Simulation summary

According to DFT-r2SCAN, rhombohedral PbHfO₃ in R3m, No. 160 has a cell volume per atom of 14.4 Å^3/atom. Experiment gives PbHfO3 (Pbam) a volume of 14.10 Å³/atom (100 K, diffraction).